Calculated properties

* YPo (space group R$\bar{3}$m): r²SCAN volume 31.8 Å³/atom [measured: YPo (Fm-3m): volume 30.53 Å³/atom (diffraction)]